First-principles data

- RhTe2 [Pnnm]: SCAN density of states within about 0.2 eV of the Fermi level 0.701 states/eV per atom
- TaNb4N5 [Cm]: DFT-PBE density of states within about 0.2 eV of the Fermi level 0.097 states/eV per atom
- karelianite (vanadium sesquioxide): DFT-PBEsol (remark: not the ground state) density of states within about 0.2 eV of the Fermi level 0.882 states/eV per atom, largest spin moment on one atom 1.093 μB [observed: ordered moment 1.2 μB (for V)]
- LiCaAlP2 [Pmmm], -1.5% biaxial strain in the (001) plane: DFT-PBE density of states within about 0.2 eV of the Fermi level 0.501 states/eV per atom, mean in-plane stress, positive in tension -0.280 GPa
- Hf2TiTaSi4 [Pmm2]: DFT-PBE density of states within about 0.2 eV of the Fermi level 0.574 states/eV per atom
- In2AlNAs2 [Imm2], +2.4% shear strain between [001] and [010]: SCAN density of states within about 0.2 eV of the Fermi level 0.052 states/eV per atom
- KGeAsCl2 [P-6m2]: DFT (LDA) density of states within about 0.2 eV of the Fermi level 1.089 states/eV per atom
- Ta2Ru3Co3 [Pmmm], +4.5% shear strain between [010] and [100]: r2SCAN+rVV10 density of states within about 0.2 eV of the Fermi level 0.977 states/eV per atom
- HfTi3 [Imm2], +2.4% uniaxial strain along [100], other dimensions held: DFT-PBEsol density of states within about 0.2 eV of the Fermi level 1.112 states/eV per atom, mean Fermi velocity 2.567 10⁵ m/s, energy relative to the unstrained cell 5.425 meV/atom, uniaxial stress, positive in tension 3.747 GPa
- Ge5As3 [Pm-3m]: LDA+SOC (remark: doubtful) density of states within about 0.2 eV of the Fermi level 0.525 states/eV per atom
- BiVTe4 [P-6m2]: DFT (LDA) density of states within about 0.2 eV of the Fermi level 0.630 states/eV per atom, spin polarisation near the Fermi level -25.73 %, largest spin moment on one atom 0.913 μB
- WNbS2Se2 [P3m1], +3% biaxial strain in the (0001) plane, other dimensions held: GFN1-xTB (tight binding) density of states within about 0.2 eV of the Fermi level 0.813 states/eV per atom, energy relative to the unstrained cell 16.64 meV/atom, mean in-plane stress, positive in tension 4.684 GPa
- indium [I4/mmm], at 4 GPa: PBE+D4 (remark: doubtful: it relaxed to a cell whose proportions differ from the given one's by over 8%) density of states within about 0.2 eV of the Fermi level 0.416 states/eV per atom, mean Fermi velocity 15.82 10⁵ m/s, Drude plasma energy (mean over directions) 11.13 eV, Drude plasma energy (in the basal plane) 10.94 eV, Drude plasma energy (along c) 11.51 eV, resistivity times mean free path, ρλ (mean over directions) 6.665 10⁻¹⁶ Ω m² [observed: In (I4/mmm) at ambient pressure: plasma energy 10.9 eV (unrestricted Drude plus two-Lorentz fit)]
- Nb2TiC3 [Immm]: DFT-r2SCAN density of states within about 0.2 eV of the Fermi level 0.313 states/eV per atom
- CaZrTe3 [P6_3/mmc]: DFT-PBE (remark: doubtful) density of states within about 0.2 eV of the Fermi level 0.459 states/eV per atom
- PbRu2SnO6 [P4/mmm], at 8 GPa: SCAN density of states within about 0.2 eV of the Fermi level 0.900 states/eV per atom
- vanadium disulfide, sheet: DFT-PBEsol density of states within about 0.2 eV of the Fermi level 0.774 states/eV per atom
- Mn3Fe2RuAs3 [Amm2], -0.8% uniaxial strain along [100]: DFT-PBE density of states within about 0.2 eV of the Fermi level 0.441 states/eV per atom, spin polarisation near the Fermi level -42.93 %, largest spin moment on one atom 3.157 μB, energy relative to the unstrained cell 0.197 meV/atom, uniaxial stress, positive in tension -0.580 GPa
- fluorite-type platinum dialuminide [Fm-3m]: DFT-PBE density of states within about 0.2 eV of the Fermi level 0.397 states/eV per atom, mean Fermi velocity 9.954 10⁵ m/s, shear modulus (Hill average) 38.43 GPa, Young's modulus (Hill average) 104.9 GPa, elastic constant C11 170.8 GPa, elastic constant C12 107.9 GPa
- HfZr4N5 [I4/m], +3.6% biaxial strain in the (100) plane: SCAN density of states within about 0.2 eV of the Fermi level 0.322 states/eV per atom
- TaMoCo6 [P4/mmm]: WC density of states within about 0.2 eV of the Fermi level 0.964 states/eV per atom
- Cr3Co3Ir2 [P-6m2]: RPBE density of states within about 0.2 eV of the Fermi level 1.009 states/eV per atom
- Fe3CoB4 [Imm2]: DFT-PBEsol density of states within about 0.2 eV of the Fermi level 0.622 states/eV per atom, spin polarisation near the Fermi level -52.54 %, largest spin moment on one atom 1.483 μB
- TaNbC2 [Pmc21], on the lattice of TaNbN2: revPBE density of states within about 0.2 eV of the Fermi level 0.593 states/eV per atom